Na₂FBr in R-3m (on the lattice of Na2FCl) was studied in DFT-r2SCAN, where its calculated direct gap Eg,dir equals 3.834 eV.

Within PBE0@PBE, SnGeSi₂O₈ in P3 is found to have a calculated direct gap Eg,dir of 6.189 eV.

titanium dioxide in P4₂/nmc (at 16 GPa) was studied in DFT-PBEsol, where its calculated direct gap Eg,dir equals 2.422 eV. Experimentally, TiO2 (anatase, I41/amd) at ambient pressure has a smallest direct gap of 3.98 eV (experiment quoted from earlier work).

ordered AlAs₀.₇₅Sb₀.₂₅ in Cm (+4.5% biaxial strain in the (010) plane) was studied in DFT (LDA), where its calculated direct gap Eg,dir equals 0.176 eV.

Within PBE+U+D3, MgZnO2 in P3m1 is found to have a calculated direct gap Eg,dir of 1.734 eV. Measurements on MgZnO2 (alloy, P63mc) find a band gap of 4.5 eV (film).

SnMgO2 in P21/m (-1% biaxial strain in the (001) plane) was studied in PBE0@PBE, where its calculated direct gap Eg,dir equals 3.796 eV.

Within DFT-HSE06, tantalum nitride in P6₃mc (on the lattice of WN) (remark: doubtful: the gap is so narrow that the bands may be crossed or inverted) is found to have a calculated direct gap Eg,dir of 0.149 eV.

ordered Ga₀.₅Al₀.₅N in P3m1 (-3.6% biaxial strain in the (0001) plane) was studied in DFT-PBE, where its calculated direct gap Eg,dir equals 2.599 eV.

ordered Ga₀.₅Al₁.₅O₃ in R-3 (+3% uniaxial strain along [0001], other dimensions held) was studied in DFT-PBEsol, where its calculated direct gap Eg,dir equals 4.261 eV. In the lab, Ga0.5Al1.5O3 (alloy, R-3c) shows a band gap of 7.88 eV (film, XPS energy-loss onset).

Within HSE06@PBE, lead fluorosilicate in R-3 (+1% biaxial strain in the (10-10) plane) is found to have a calculated direct gap Eg,dir of 7.420 eV.

Within DFT-HSE06, Ba₂ZrPbO₆ in Fm-3m is found to have a calculated direct gap Eg,dir of 3.405 eV.

InGaAlP₃ in P3m1 was studied in HSE03, where its calculated direct gap Eg,dir equals 1.822 eV.

Within MS2, Li₂TaNbO₆ in I4mm (+1.5% biaxial strain in the (001) plane) is found to have a calculated direct gap Eg,dir of 1.972 eV.

HAlO₂ in Pa-3 was studied in HSE06@PBE, where its calculated direct gap Eg,dir equals 7.409 eV.

Within DFT-PBEsol, a sheet of Al₂BN₃ (+2% biaxial strain in its plane) is found to have a calculated direct gap Eg,dir of 3.159 eV.

Within DFT (LDA), YTaBr₇Cl in P1 (remark: doubtful: the cell may not be fully relaxed) is found to have a calculated direct gap Eg,dir of 1.450 eV.

Within GW (G₀W₀@PBEsol), CsBa2PI2 in P-6m2 is found to have a calculated direct gap Eg,dir of 2.209 eV.

ordered In₀.₇₅Ga₀.₂₅Se in P3m1 (-1.2% uniaxial strain along [1-100]) was studied in HSE06@PBE, where its calculated direct gap Eg,dir equals 1.037 eV.

Within HSE06@PBE, beta-silicon nitride is found to have a calculated direct gap Eg,dir of 6.032 eV. Experiment gives Si3N4 (cubic spinel, Fd-3m) a band gap of 4.8 eV (powder, soft X-ray absorption and emission spectroscopy).

cubic barium titanate in Pm-3m (+1% uniaxial strain along [110], other dimensions held) was studied in DFT-r2SCAN, where its calculated direct gap Eg,dir equals 2.223 eV. Experimentally, unstrained BaTiO3 (Pm-3m) has a band gap of 3.41 eV (thermal gap from high-temperature equilibrium conductivity (above 600 C), conductivity minimum vs PO2).

Within LAK, GeBi2S2Te2 in Cm (at 4 GPa) is found to have a calculated direct gap Eg,dir of 0.411 eV.

GeHfO₃ in Pm-3m (at 3 GPa) was studied in DFT (LDA), where its calculated direct gap Eg,dir equals 1.858 eV.

AlB₂N₃ in Cm (+3.6% shear strain between [010] and [100]) was studied in HSE06@PBE, where its calculated direct gap Eg,dir equals 4.594 eV.

Within PBE+D3(BJ), ordered GaSe₀.₂₅S₀.₇₅ in P3m1 is found to have a calculated direct gap Eg,dir of 1.395 eV.

Hg2Zn3SeTe4 in Imm2 (+3% biaxial strain in the (001) plane) was studied in HSEsol, where its calculated direct gap Eg,dir equals 0.962 eV.

NaLaZr₂O₆ in Amm2 was studied in HSEsol, where its calculated direct gap Eg,dir equals 5.229 eV.

Within PBEsol+U, Pb₃ZrTi₂O₉ in P4mm (+1% uniaxial strain along [110]) is found to have a calculated direct gap Eg,dir of 2.848 eV.

GeCO₄ in P2 was studied in DFT-PBE, where its calculated direct gap Eg,dir equals 3.919 eV.

Within HSE06@PBE, BaSrHfZrO6 in F-43m is found to have a calculated direct gap Eg,dir of 5.227 eV.

SrAl₂TiO₆ in I-42m was studied in DFT-r2SCAN, where its calculated direct gap Eg,dir equals 1.975 eV.

As₂SiWO₈ in Pm was studied in RPBE, where its calculated direct gap Eg,dir equals 2.166 eV.

Within DFT (LDA), Sb₂Se₂Te in R-3m (+2% biaxial strain in the (0001) plane, other dimensions held) (remark: doubtful: the gap is so narrow that the bands may be crossed or inverted) is found to have a calculated direct gap Eg,dir of 0.106 eV.